compound  symmetry  case  measured  method  remark  result
S  P3_221  -  -  DFT (LDA)  doubtful: it includes the strain energy of another functional's geometry  energy relative to the Pm-3m phase -290.9 meV/atom
LiSbTe2  Pnnm  -  -  DFT (PBEsol)  -  atomic volume 27.9 Å³ per atom
sinoite (N2OSi2)  -  ε_biax = -2.4% in the (001) plane  unstrained N2OSi2 (Cmc21): volume = 11.82 Å³/atom (diffraction)  PET-OMat-S (machine-learned potential)  -  atomic volume 11.6 Å³ per atom
Ge2O8SiSn  C2  -  -  DFT (PBE)  -  computed lowest direct bandgap 2.930 eV
rutile-type O2Si  -  -  bulk modulus = 306 GPa (stishovite, 300 K)  DFT (PBE)  -  bulk elastic modulus 270 GPa
cubic double perovskite Ba2MgO6W  -  ε_biax = +0.8% in the (001) plane  -  DFT (PBEsol)  -  density 7.241 g/cm3; average nearest-neighbor distance ⟨dNN⟩ 2.134 Å; shortest W–X distance (X in the first shell) 1.930 Å; longest W bond length in the first coordination shell 1.939 Å; out-of-plane strain normal to (001) -0.631 %
indium scandium oxide InSc3O6  Cm  -  -  MACE-MPA-0 (machine-learned potential)  -  bulk elastic modulus 143 GPa
NbMoSe4  Cm  -1.5% uniaxial strain along [100]  -  r2SCAN+D3(BJ)  -  mean density of states in a window of roughly ±0.2 eV centred on EF 0.543 states/eV per atom; E(ε) − E(0) 0.958 meV/atom; longitudinal stress in uniaxial tension (+) or compression (−) -0.859 GPa
CdS  P3121  -  -  DFT (PBE)  -  energy relative to zinc blende 114.4 meV/atom
tungsten vanadium carbide WVC2  Pmm2  ε_biax = +1% in the (001) plane  -  DFT (PBEsol)  -  atomic volume 9.8 Å³ per atom
lanthanum gallium oxide LaGaO3  P6_3/mmc  -  LaGaO3 (orthorhombic perovskite, Pnma): band gap = 4.4 eV  DFT (PBE)  -  computed energy gap 2.55 eV
BaPbPBr  Pmm2  -  -  hybrid DFT (HSE06)  -  computed energy gap 0.72 eV
sodium cadmium vanadium fluoride NaCdVF6  P-31c  -  -  PBE+U  -  lattice parameter along the a axis 5.555 Å; unit cell dimension c 9.425 Å
In6AsSb5  P3m1  +1% biaxial strain in the (0001) plane  -  DFT (r2SCAN)  -  E(ε) − E(0) 1.946 meV/atom; average of the two in-plane principal stresses (tension taken as positive) 0.867 GPa
hafnium niobium selenide HfNbSe4  -  ultrathin sheet  -  MS2  -  workfunction 5.12 eV
In  P6/mmm  -  -  WC  -  mean density of states in a window of roughly ±0.2 eV centred on EF 0.569 states/eV per atom; ⟨vF⟩ 13.16 10⁵ m/s